First-principles data

cubic Zn2ScMg (space group Fm-3m, cubic)
functional: PBEsol
formation energy from the elements: -0.31 eV per atom

trigonal AlB2P2Sb (space group P3m1, trigonal)
functional: BEEF-vdW
cell volume per atom: 17.1 Å³/atom

cubic GeTe (space group Fm-3m, cubic)
functional: SCAN+rVV10
remark: doubtful: the gap is so narrow that the bands may be crossed or inverted
calculated E_gap: 0.06 eV
experiment: GeTe (distorted rock salt, R3m): band gap = 0.6 eV

orthorhombic InIrLaCa (space group Amm2, orthorhombic)
functional: MS1
cell volume per atom: 26.9 Å³/atom

TaNb2TiN4 (space group P3m1)
functional: PBEsol
B_0: 325 GPa

Cd6SeTe5 (space group Pmm2)
functional: r2SCAN0
calculated E_gap: 2.29 eV

NaCaSb (space group F-43m), on the lattice of NaCaAs
functional: SCAN
calculated minimum direct energy gap: 2.116 eV

trigonal Zn5MgSe4Te2 (space group P31m, trigonal)
functional: r²SCAN
orientationally averaged effective hole mass (harmonic average): 0.326 m₀

tetragonal GaAlMn2LaGe (space group P4mm, tetragonal)
functional: LDA
density of states within about 0.2 eV of the Fermi energy: 0.776 states/eV per atom
near-E_F spin polarization: -63.90 %
largest atomic spin magnetic moment: 0.679 μ_B

Li5Pt (space group P-62m)
functional: HSE06
density of states within about 0.2 eV of the Fermi energy: 0.239 states/eV per atom

tetragonal BeMgGe2P4 (space group I-4, tetragonal)
functional: LDA
calculated minimum direct energy gap: 1.152 eV

trigonal Ga3In3S3TeSe2 (space group P31m, trigonal)
functional: PBEsol+D3(BJ)
formation energy from the elements: -0.46 eV per atom